How well do first-principles methods describe Cs2K2TeO5 (P42/mnm)?

### Volume
| source | value | notes |
|---|---|---|
| DFT-r2SCAN | 20.27 Å³/atom | calculated |
| r²SCANh | 20.14 Å³/atom | calculated |
| expt. | 20.13 Å³/atom | diffraction |